Simulation summary

Compound & Symmetry & Method & Remark & Atomic volume [Å³ per atom] & observed \\
\hline
lead(II) zirconate & R$\bar{3}$ & hybrid DFT (HSE06) & doubtful: it relaxed to a cell whose proportions differ from the given one's by over 8% & 19 & PbZrO3 (Pbam): volume = 14.25 Å³/atom (300 K, diffraction) \\
Heusler TiFe$_2$Sn & - & DFT (PBEsol) & - & 13 & volume = 13.96 Å³/atom (diffraction) \\